hexagonal Hf₂CBi (space group P6₃/mmc, hexagonal)
functional: r²SCAN
formation energy from the elements: -0.66 eV/atom

tetragonal Ca₃Ta₂O₈ (space group I4₁/a, tetragonal)
functional: HSE06
formation energy from the elements: -3.13 eV/atom

monoclinic BiTeS₄ (space group P2/m, monoclinic)
functional: rev-vdW-DF2
formation energy from the elements: -0.04 eV/atom

orthorhombic AgAlSeS (space group I2₁2₁2₁, orthorhombic)
functional: r²SCAN+rVV10
formation energy from the elements: -0.80 eV/atom

tetragonal Li₂CaGeO₄ (space group I4̄2m, tetragonal)
functional: r²SCAN
formation energy from the elements: -2.45 eV/atom

breyite (CaSiO₃) (space group P1̄, triclinic)
functional: r²SCAN
formation energy from the elements: -3.26 eV/atom
experimental value: formation enthalpy = -1635 kJ/mol (298 K, Kubaschewski's thermochemical tables)

Zn3BeSe4 (space group P-43m)
functional: r²SCAN
formation energy from the elements: -0.86 eV/atom

monoclinic Pt₂PdSi (space group C2/m, monoclinic)
functional: r²SCAN
formation energy from the elements: -0.53 eV/atom

SrFeSbO5 (space group P-1)
functional: r²SCAN+U
formation energy from the elements: -2.19 eV/atom

orthorhombic Cu₂SiSeS₂ (space group Imm2, orthorhombic)
functional: HSE06
formation energy from the elements: -0.53 eV/atom

keutschite (AgCu₂AsS₄)
functional: HSE06
formation energy from the elements: -0.26 eV/atom

tetragonal HoCo₂Ge₂ (space group I4/mmm, tetragonal)
functional: r²SCAN
formation energy from the elements: -0.56 eV/atom